First-principles data

Task: estimate the r2SCAN result for Ti_Y in YIrGa in Pnma (1-in-8 replacement).
Answer: DOS within ~0.4 eV of EF 0.533 states/eV per atom

Q: What does LDA give for In6PAs2Sb3 in P1?
A: The theoretical energy gap between occupied and unoccupied states is 0.000 eV.

Q: What does SevenNet-l3i5 (machine-learned potential) give for S_O (site 6 of 6) in SrO6Br2 in Cc (1-in-24 replacement)?
A: The ΔE_sub is 1.89 eV.

Q: What does r²SCAN+rVV10 give for Tl_Sn (site 1 of 4) in Mg3Sn5O8 in P4mm (1-in-10 replacement)?
A: The a is 5.456 angstrom, the c lattice constant is 8.743 angstrom, the mean dopant–neighbour distance over the 4 closest atoms is 2.643 angstrom and the relative change in volume per atom is -1.808 %.

Task: estimate the MACE-MPA-0 (machine-learned potential) result for Na3LiMn2Br4Cl4 in Pm.
Answer: Hill-averaged shear modulus GH 8.55 GPa, polycrystalline Young's modulus (Hill) 22.09 GPa, highest Γ-point phonon frequency of the simulation cell 272.8 cm-1, Li2MnBr2Cl2–Na2MnBr2Cl2 mixing energy (Pmm2 endmembers as reference) 2.687 meV atom⁻¹, Poisson's ratio (Hill) 0.292 and polycrystalline longitudinal sound velocity 3.179 km s⁻¹

Q: What does rev-vdW-DF2 give for alpha-Sr2VO4 in I4/mmm (remark: doubtful: differences from other cells or methods may come from unequal k-meshes, smearings or other settings)?
A: The maximum spin magnetic moment on a single atom is 0.732 Bohr magnetons.

Task: estimate the HSE06 result for NbMoN(11-20) in P3m1 (7.7 Å slab).
Answer: theoretical Eg 0.00 eV

Task: estimate the r2SCAN result for Ru substituting for Te in alpha-TeO2 in P41212 (1 in 8).
Answer: ΔE_sub 1.47 eV

Task: estimate the HSE06 result for Zr substituting for Y in YSc7 in Fm-3m (1 in 4).
Answer: DOS within ~0.4 eV of EF 1.365 states/eV per atom

Task: estimate the LDA result for W_Sn in IrSn in P-3m1 (1-in-18 replacement) (remark: doubtful: it includes the strain energy of another functional's geometry).
Answer: ΔE_sub 0.85 eV

Q: What does vdW-DF-cx give for SrTiSn3(11-20) in P63/mmc (6.9 Å slab)?
A: The work function Φ is 3.97 eV.

Q: What does HSE06 give for the (100) surface of GaMoO4F in P4/nmm (16.9 Å film)?
A: The electron affinity (EA) is 4.65 eV.

Q: What does PBEsol give for Mg4Ag5Bi in P4/mmm?
A: The theoretical Eg is 0.00 eV.

Task: estimate the PBEsol result for Pt substituting for Ge in alpha-cristobalite GeO2 in P41212 (1 in 8).
Answer: theoretical largest energy gap near the Fermi level 1.550 eV and theoretical energy gap between occupied and unoccupied states 0.251 eV
Measurements on undoped GeO2 (rutile, P42/mnm) find a band gap of 4.6 eV (single crystal, spectroscopic ellipsometry).

Task: estimate the HSE06 result for Cs2LiPO4 in Cmc21.
Answer: theoretical largest energy gap near the Fermi level 6.106 eV and theoretical energy gap between occupied and unoccupied states 6.106 eV

Task: estimate the PBEsol result for neutral O_i in MgZr2N in R3m (28-atom host supercell, chemical potentials taken from the elemental phases).
Answer: defect formation energy -4.81 eV

Task: estimate the HSEsol result for the (001) surface of Zr4CuSe4S4 in F-43m (10.4 Å film) (remark: doubtful: it includes the strain energy of another functional's geometry).
Answer: E_surf 0.50 J/m^2

Q: What does r²SCAN+rVV10 give for BaSrSO in I-4m2?
A: The mean atomic volume is 24.8 Å3/atom.

Task: estimate the PBEsol result for CrAu8Ag2 in P-1 (remark: not the ground state).
Answer: polycrystalline longitudinal sound velocity 3.501 km s⁻¹, transverse elastic wave velocity in the polycrystal 1.452 km s⁻¹ and ΘD (elastic) 191.2 K

Task: estimate the SevenNet-l3i5 (machine-learned potential) result for CsKAs2F8 in C2.
Answer: E_form -2.48 eV per atom

Q: What does PBEsol give for neutral Vac_Al (site 5 of 6) in Al3As2Sb in P1 (simulation box of 24 atoms)?
A: The mean outward displacement of first-shell atoms from the defect site is -0.120 angstrom and the maximum host-atom displacement is 0.241 angstrom.

Q: What does r2SCAN give for Cd4SiGeSe8 in Amm2?
A: The lowest photon energy hν with α ≥ 10 μm⁻¹ is 2.759 eV, the reflectivity at 589 nm is 23.36 %, the optical constant n at 589 nm is 2.870, the 589 nm extinction coefficient is 0.047, the optical constant n at 193 nm is 2.095 and the 193 nm extinction coefficient is 1.536.

Q: What does PET-OMat-S (machine-learned potential) give for the (11-20) surface of BaAlSnH in P3m1 (4.6 Å film)?
A: The E_surf is 0.66 J/m^2.

Task: estimate the SOGGA result for neutral Cl_Zr in a sheet of ZrCl (simulation box of 36 atoms).
Answer: DOS within ~0.4 eV of EF 0.496 states/eV per atom